Task: estimate the LDA result for Ta2W3 (R-3m, no. 166).
Answer: average DOS within approximately ±0.2 eV of the Fermi level 0.473 states/eV per atom

Q: What does GGA-PBEsol give for In3Al3As4Sb2 (Cm, no. 8)?
A: The enthalpy of formation is -0.20 eV per atom.

Q: What does HSE give for ordered Ge0.7Si0.3 (R3m, no. 160) (+0.8% biaxial strain parallel to (11-20))?
A: The calculated bandgap energy is 0.93 eV.

Q: What does GGA-PBEsol give for trilithium nitride (Li3N) (Pm-3m, no. 221)?
A: The lowest zone-centre optic mode frequency (negative when imaginary) is 251.1 1/cm.

Task: estimate the HSE result for AgCd2GaTe4 (Pmn2_1, no. 31).
Answer: calculated bandgap energy 1.42 eV

Q: What does optB88-vdW give for CdSn2ZnO4 (Pm, no. 6)?
A: The CBM effective mass is 0.26 m0.

Task: estimate the r²SCAN result for CoRh2Zn (P4/mmm, no. 123).
Answer: average DOS within approximately ±0.2 eV of the Fermi level 0.469 states/eV per atom, average electron speed at the Fermi level 4.693 10⁵ m/s, spin polarization near EF -53.26 %, isotropic shear modulus μ (Hill approximation) 90.55 GPa, VRH Young's modulus 237.4 GPa and maximum local spin moment 2.397 μB

Task: estimate the LDA+U result for RbLiCdF6 (P312, no. 149) (remark: doubtful: a missing or small moment may come from starting with too little spin, or none).
Answer: average DOS within approximately ±0.2 eV of the Fermi level 1.052 states/eV per atom

Q: What does WC give for rock-salt gallium monotelluride (Fm-3m, no. 225)?
A: The average DOS within approximately ±0.2 eV of the Fermi level is 0.407 states/eV per atom and the average electron speed at the Fermi level is 11.27 10⁵ m/s.

Task: estimate the MACE-MPA-0 (machine-learned potential) result for ZrTiNi2Ge4 (P4mm, no. 99) (at 20 GPa).
Answer: lowest zone-centre optic mode frequency (negative when imaginary) 107.6 1/cm

Task: estimate the GGA-PBEsol result for ScInGa2N4 (P2/m, no. 10) (uniaxially strained by +2% along [001]).
Answer: E_strained − E_unstrained 3.454 meV atom⁻¹ and σ_uniaxial (tensile > 0) 5.449 GPa

Q: What does HSE give for MnAgZnIn (P4mm, no. 99)?
A: The spin polarization near EF is -10.71 % and the maximum local spin moment is 4.329 μB.

Task: estimate the rSCAN result for MgAg2Sn (P4/mmm, no. 123).
Answer: enthalpy of formation -0.08 eV per atom

Task: estimate the r²SCAN result for LiCd2GaSe4 (I-4, no. 82).
Answer: cell length a 5.905 Å, cell length c 11.85 Å, D_calc 4.964 g/cm³ and average nearest-neighbour interatomic distance 2.491 Å

Q: What does HSE give for PdCd (Pm-3m, no. 221) (remark: doubtful)?
A: The average electron speed at the Fermi level is 8.846 10⁵ m/s.

Q: What does AM05 give for ordered Sr0.5Ca0.5O (R-3m, no. 166)?
A: The enthalpy of formation is -2.94 eV per atom.

Q: What does r²SCAN give for Mo2In3Sb (Fmm2, no. 42)?
A: The average DOS within approximately ±0.2 eV of the Fermi level is 0.396 states/eV per atom.

Q: What does r²SCAN give for BaSr2CaTe4 (P2/m)?
A: The cell length a is 8.236 Å, the lattice parameter b is 4.756 Å, the cell length c is 8.243 Å, the D_calc is 4.707 g/cm³, the average nearest-neighbour interatomic distance is 3.335 Å and the lattice parameter β (conventional cell) is 109.4 °.

Q: What does HSE06+D3 give for PNO2F6 (C2/m) (at 1 GPa)?
A: The calculated bandgap energy is 5.84 eV.

Q: What does GGA-PBEsol give for AuAg2Zn (P4/mmm, no. 123)?
A: The cell volume per atom is 16.0 Å³/atom.

Task: estimate the PBEsol+D3(BJ) result for cesium hexafluoroiodate(V) (CsIF6) (R-3m, no. 166) (remark: doubtful).
Answer: orientationally averaged effective hole mass (harmonic average) 4.359 m0

Q: What does HSE give for RuCuAl2 (P6_3mc, no. 186)?
A: The cell volume per atom is 14.4 Å³/atom.

Q: What does r²SCAN+D3(BJ) give for 27R-carborundum (uniaxially strained by -2% along [0001])?
A: The one-third of the trace of the high-frequency dielectric tensor is 6.576, the direction-averaged n(0) is 2.564 and the extraordinary minus ordinary refractive index is 0.020.
When unstrained SiC (moissanite, P63mc) is measured, the refractive index is 2.69 (single crystal) and the size of the birefringence is 0.043 (synthetic). When unstrained SiC (phase not stated) is measured, the electronic permittivity is 6.5.

Task: estimate the HSE result for Ba3ZnN2O (P4/mmm, no. 123).
Answer: calculated minimum direct band gap 1.334 eV

Task: estimate the LDA result for MgTi3C (Pm-3m).
Answer: cell volume per atom 14.6 Å³/atom

Q: What does PBEsol+DMFT give for Y2RuNi (P4/mmm, no. 123)?
A: The maximum dynamically screened moment of a d shell in the paramagnetic state is 0.070 μB, the instantaneous d-shell moment (maximum over sites) is 1.445 μB and the mass enhancement factor is 1.217.

Q: What does HSE give for Ga2Al2N3As (P3m1, no. 156) (+1% biaxial strain parallel to (0001))?
A: The cell volume per atom is 13.4 Å³/atom.

Task: estimate the r²SCAN+D3(BJ)-ATM+SOC result for La4PAsSb2 (P2/m, no. 10) (uniaxially strained by +0.5% along [001]).
Answer: calculated bandgap energy 0.00 eV

Q: What does PET-MAD-S 1.6 (machine-learned potential) give for alpha-quartz SiO2 (P3221)?
A: The cell volume per atom is 12.6 Å³/atom.
When it is measured, the volume is 12.57 Å³/atom (diffraction).

Task: estimate the r²SCAN result for gold (Au) (uniaxially strained by -3% along [001]) (remark: doubtful: the k-mesh, or the interpolation on it, may be too coarse).
Answer: D_calc 18.67 g/cm³ and average transverse strain 1.515 %
When unstrained Au (native gold, Fm-3m) is measured, the density is 19.3 g/cm³.

Task: estimate the r²SCAN result for Zn4S2SeTe (Cm, no. 8).
Answer: enthalpy of formation -0.80 eV per atom

Task: estimate the GGA-PBEsol result for InVSe2 (P-6m2, no. 187) (remark: without LO-TO splitting).
Answer: highest-frequency Γ mode without LO–TO splitting 384 1/cm